Simulation summary

Formula & Space group & Case & Theory & Remark & Result & measured \\
\hline
Ga₂InN₃ & #164 & -1% uniaxial strain along [11-20] & HSE06@PBE & - & calculated direct band gap 2.088 eV & - \\
CoAgCu2Al6 & P3m1 & -0.8% uniaxial strain along [0001] & SevenNet-l3i5 (machine-learned potential) & - & mean atomic volume 15.3 A^3/atom & - \\
Nb4AsP3 & C2 & +3% uniaxial strain along [010] & DFT-r2SCAN & doubtful & D(E) averaged from about 0.2 eV below to about 0.2 eV above EF 0.116 states/eV per atom & - \\
NbW3Ge2Si6 & Cm & - & DFT-r2SCAN & doubtful: it includes the strain energy of another functional's geometry & E_form -0.23 eV/atom & - \\
KLaZr2O6 & Pmm2 & - & DFT-r2SCAN & doubtful & effective mass of electrons 0.72 m_e & - \\
cubic CsPbBr3 & Pm-3m & +1.5% shear strain between [001] and [110] & DFT-PBE & - & effective mass of electrons 0.23 m_e & - \\
ordered Ge₀.₅Si₀.₅O₂ & #5 & at 12 GPa & r2SCAN+D3(BJ) & doubtful & hole conductivity effective mass (directional harmonic mean) 3.076 m_e & - \\
NiAs-type CrSb & - & - & DFT-PBE & doubtful: a reported test of magnetic order or of stability may not show what is said of it & net magnetization 1.39 μB per atom & - \\
HgSO4 & F-43m & - & DFT-r2SCAN & - & hole conductivity effective mass (directional harmonic mean) 5.896 m_e & - \\
Pb2SSe & P3m1 & - & DFT-PBEsol & - & theoretical density 6.568 g/cm³; average distance from each atom to its closest neighbor 2.913 Å; unit-cell edge length a 5.045 Å; c-axis lattice parameter 6.026 Å; average of the 4 shortest interatomic distances from the Pb site 2.923 Å & - \\
Fe2Co2PdNi & P4/mmm & - & AM05 & - & net magnetization 1.67 μB per atom & - \\
Zr₂TiPtSi₄ & #6 & +2% biaxial strain in the (100) plane & DFT-PBE & - & mean atomic volume 16.7 A^3/atom & - \\
MoPtSi & #216 & - & DFT-PBEsol & - & K0 206 GPa & - \\
TaZr2P3 & I4/mmm & - & PET-OMat-S (machine-learned potential) & - & K0 148 GPa & - \\
MgCo₆P₄ & #187 & - & DFT-r2SCAN & - & unit-cell edge length a 6.501 Å; c-axis lattice parameter 3.337 Å; theoretical density 6.824 g/cm³; average distance from each atom to its closest neighbor 2.252 Å & a = 6.609, c = 3.38 Å (X-ray diffraction) \\
FePtPdNi & Pmmm & +1% uniaxial strain along [001] & DFT-PBE & - & net magnetization 1.18 μB per atom & - \\